First-principles data

- ordered GeS0.5Se0.5 [Pmc2_1, No. 26], 2D sheet, 2L: HSE06@PBE calculated direct band gap 1.788 eV; vs expt.: bulk GeS0.5Se0.5 (alloy, Pnma): smallest direct gap = 1.38 eV (polarised absorption and photoreflectance)
- MoSTe [P-6m2, No. 187], neutral V(S) defect, 54-atom host supercell: LDA net spin magnetisation per cell 0.006 Bohr magnetons, largest local magnetic moment (spin contribution) 0.000 Bohr magnetons
- CoGaIrV [F-43m, No. 216]: PBEsol+DMFT maximum PM-phase persistent d-shell moment 1.292 Bohr magnetons, max. instantaneous d moment 1.836 Bohr magnetons
- ordered Zr0.75Ti0.25N(100) slab [I4/mmm, No. 139], 11.2-Å-thick slab: vdW-DF2 calculated VBM–CBM gap 0.00 eV
- Cu2GaLa2(101) slab [P4/mbm, No. 127], 3.5-Å-thick slab: GGA-PBEsol workfunction 2.68 eV
- C5Mo2Si2Ta [P3m1, No. 156], neutral Li(i) defect, 40-atom host supercell: vdW-DF-cx DOS within ~0.4 eV of E_F 0.463 states/eV per atom
- Co3NiSe8 [C2/m]: TM DOS within ~0.4 eV of E_F 0.543 states/eV per atom
- Al8CaMn4 [I4/mmm, No. 139], Ni(Mn) defect, x_Ni = 25%: PBEsol+DMFT maximum PM-phase persistent d-shell moment 2.476 Bohr magnetons, max. instantaneous d moment 2.879 Bohr magnetons
- Co5Ta [Cmmm, No. 65]: PBEsol+DMFT maximum PM-phase persistent d-shell moment 0.557 Bohr magnetons, max. instantaneous d moment 1.540 Bohr magnetons, m*/m_band 1.820
- Y2WO6 [P42/mnm], Sr substituting for Y, 1 in 8: WC (remark: doubtful: it includes the strain energy of another functional's geometry) energy of substitution 3.91 eV
- Al4In3P4Sb3 [R3m, No. 160], neutral V(Sb) defect (site 2 of 3), 42-atom cell, chemical potentials of the pure elements: HSE06 (remark: doubtful: it includes the strain energy of another functional's geometry) E_f 0.28 eV
- TaAl6, (101) film, about 8 Å thick ({771} on the underlying cubic axes): GGA-PBEsol workfunction 4.01 eV
- Ag2RaSe4Si [I222, No. 23]: PET-MAD-S 1.6 (machine-learned potential) (remark: doubtful: it relaxed to a cell whose proportions differ from the given one's by over 8%; without LO-TO splitting) highest-frequency Γ mode without LO–TO splitting 389 cm⁻¹
- FeRhCu2 [I-4m2]: r²SCAN DOS within ~0.4 eV of E_F 0.491 states/eV per atom, spin polarisation in the vicinity of the Fermi level -36.69 %, largest local magnetic moment (spin contribution) 3.301 Bohr magnetons
- C4NbTa4Ti3 [P3m1, No. 156], Hf(Nb) defect, 1 of 4 replaced: r2SCAN+SOC (remark: doubtful: it includes the strain energy of another functional's geometry) energy of substitution -0.04 eV
- CsClF6 [R-3m]: GGA-PBEsol (remark: without LO-TO splitting) highest-frequency Γ mode without LO–TO splitting 608 cm⁻¹